Simulation summary

At the PBEsol level, Al2GaY (P4/mmm) (remark: without LO-TO splitting) shows a top optical phonon of 291 cm-1. According to r²SCAN+D3(BJ), Sb2S3 (P21/c) (remark: without LO-TO splitting) has a top optical phonon of 352 cm-1. According to r2SCAN, Al3BP3Sb (P3m1) (under 2 GPa) (remark: doubtful: the k-mesh, or the interpolation on it, may be too coarse; without LO-TO splitting) has a top optical phonon of 558 cm-1. At the PET-OMat-S+D3(BJ) (machine-learned potential) level, NbAs2 (C2/m) (+1.5% (001) biaxial strain) (remark: without LO-TO splitting) shows a top optical phonon of 266 cm-1. Measurements on unstrained NbAs2 (monoclinic, C2/m) find a highest zone-centre phonon of 300 cm⁻¹ (single crystal, 10 K, polarized Raman scattering). According to r2SCAN, CuCdSr4P2As2 (Pm) (remark: without LO-TO splitting) has a top optical phonon of 339 cm-1. At the r2SCAN level, Fe2CaBa3O9 (P-3m1) (remark: without LO-TO splitting) shows a top optical phonon of 744 cm-1. At the r²SCAN+D3(BJ) level, ordered NbSi0.75Ge0.25Se (I-42m) (remark: without LO-TO splitting) shows a top optical phonon of 486 cm-1. According to PBEsol, InAgTe2O8 (C2/m) (remark: without LO-TO splitting) has a top optical phonon of 791 cm-1.